Simulation summary

Q: What does DD-RSH-CAM, as a correction to r²SCAN+rVV10 give for a chalcopyrite BCuSe2(110) slab?
A: The ionisation energy (DD-RSH-CAM) is 5.58 eV and the EA (DD-RSH-CAM) is 2.96 eV.

Q: What does DD-r²SCANH with spin-orbit coupling give for Ag2CaO4 (I41/a)?
A: The difference between the lowest direct and fundamental band gaps (E_dir − Eg) in DD-r2SCANH is 0.08 eV.

Task: estimate the PBEsol result for Al5Se8 (F-43m).
Answer: shear elastic modulus 14 GPa and Young's modulus E 38 GPa

Task: estimate the r²SCAN+rVV10 result for AgCd7Hg8S8Se8 (P1).
Answer: bulk modulus K 57 GPa

Q: What does r²SCAN+rVV10 give for Cd8Hg3MoTe12 (P1)?
A: The bulk modulus K is 42 GPa.

As measured, BaFSbZn (P4/nmm) has a volume of 24.08 Å³/atom (293 K, diffraction).
Q: What does r²SCAN+rVV10 give for BaFSbZn (P4/nmm)?
A: The cell volume per atom is 23.7 Å^3/atom.

Q: What does r²SCAN+rVV10 give for STe5Y4 (C2/m)?
A: The bulk modulus K is 37 GPa.

Task: estimate the the study of a defect (r²SCAN, along one configuration coordinate) result for As on O's site in ZrO2 (Pca21).
Answer: defect luminescence FWHM at 300 K 0.57 eV and total Huang-Rhys (HR) factor of the defect centre 14.0

Task: estimate the r²SCAN+rVV10 result for BiMoO4 (Cmcm) (remark: with most of the surface rearranged).
Answer: elongation of the Wulff polyhedron 1.1, particle flatness (Wulff model) 1.11, relative area of the most exposed facet family in the Wulff construction 37 % and sphericity (Wulff construction) 0.944

Task: estimate the HSE06 result for Be15CuS16 (I-42m).
Answer: calculated bandgap 1.00 eV

Q: What does r2SCAN give for Hf3MgN4 (Pm-3m)?
A: The γ (most stable face and termination, N-rich limit) is 1.51 J/m2 and the N-rich-limit work function ϕ of the energetically favoured termination of the easiest-to-form face is 2.18 eV.

Q: What does r2SCAN give for the (110) surface of SrB4S7 (Pmn21)?
A: The surface energy is 0.47 J/m2.

Q: What does r2SCAN give for AlCo6Tc5 (Cmmm)?
A: The cell volume per atom is 12.7 Å^3/atom.

Task: estimate the r²SCAN+rVV10 result for Ni8Zn (P-31m) (elements: metals).
Answer: ΔE for the lowest-energy site swap of two unlike atoms -0.13 eV

Task: estimate the r2SCAN result for Ni2O8Te3 (C2/c).
Answer: max. atomic moment 1.63 μ_B, magnetization 0.00 T and energy of the lowest non-ferromagnetic order relative to the ferromagnetic state -15 meV per magnetic atom

Task: estimate the r2SCAN result for an interstitial O atom (O(i)) in BNZr2 (Cmcm).
Answer: binding energy for single-O insertion 3.46 eV, effective volume of one added oxygen atom 3.8 Å3 and change in total magnetic moment of the cell on adding one O atom 0.00 μ_B

Task: estimate the HSE06 result for AgAlSTe (Cc).
Answer: net magnetization 0.00 Bohr magnetons per atom

Task: estimate the r²SCAN+rVV10 result for Ba3O5Ti (I4/mcm).
Answer: ΔHf -3.24 eV atom⁻¹

Q: What does r2SCAN give for CeGe2Pt (Immm)?
A: The ΔHf is -0.96 eV atom⁻¹.

Q: What does r²SCAN+rVV10 give for NaRhSe2 (P-3m1)?
A: The shear elastic modulus is 35 GPa and the Young's modulus E is 89 GPa.

Q: What does r2SCAN give for AcIr2 (Fd-3m)?
A: The density is 16.87 g/cm^3, the energy above the convex hull of competing phases is -90 meV atom⁻¹, the cohesive energy (E_coh) is 6.54 eV atom⁻¹ and the total density of states (TDOS) at EF is 0.32 per eV per atom.

Q: What does r²SCAN+rVV10 give for Er3Te2Tl (C2/m) (remark: 4f moments left out)?
A: The net magnetization is 0.00 Bohr magnetons per atom.

Q: What does r2SCAN give for Rh7Te10 (P-1)?
A: The shear elastic modulus is 37 GPa and the Young's modulus E is 96 GPa.

Task: estimate the r²SCAN+rVV10 result for GeNaTe2 (P-1).
Answer: cell volume per atom 32.2 Å^3/atom